- YGaAl2N4 (P-42m): PBE0@PBE calculated E$_{g}$ 3.71 eV
- InGaAl2N4 (P3m1): PBE0@PBE calculated E$_{g}$ 2.73 eV
- hexagonal WMo$_{3}$Se$_{8}$ (tungsten molybdenum selenide) (No. 187): PBE0@PBE calculated E$_{g}$ 1.95 eV
- tetragonal NaLiH$_{2}$ (sodium lithium hydride) (No. 123), biaxially strained by -2% in the (001) plane: r2SCAN meta-GGA calculated E$_{g}$ 4.25 eV
- zhangpeishanite (BaFCl): GW (G0W0 from PBE) calculated E$_{g}$ 8.04 eV
- monoclinic MgCd$_{2}$ZnO$_{4}$ (magnesium cadmium zinc oxide) (No. 6): PBE+D4 calculated E$_{g}$ 0.59 eV
- rhombohedral MgZnTe$_{2}$ (magnesium zinc telluride) (No. 160): HSE06+D3(BJ)-ATM+SOC calculated E$_{g}$ 2.05 eV
- rhombohedral NaNO$_{3}$ (No. 160): PBE+D3 calculated E$_{g}$ 2.62 eV
- B20 CoGe (P213), at 10 GPa: HSE03 calculated E$_{g}$ 0.00 eV; vs lab value: CoGe (P213) at ambient pressure: band gap = 0 eV (metallic, no gap)
- BaLa3As3S (P-6m2): r2SCAN meta-GGA calculated E$_{g}$ 1.06 eV
- CdCl2, sheet, -1% biaxial strain in its plane: PW91 calculated E$_{g}$ 3.91 eV
- L12 AuPd$_{3}$, biaxially strained by +2% in the (110) plane: PW91 calculated E$_{g}$ 0.00 eV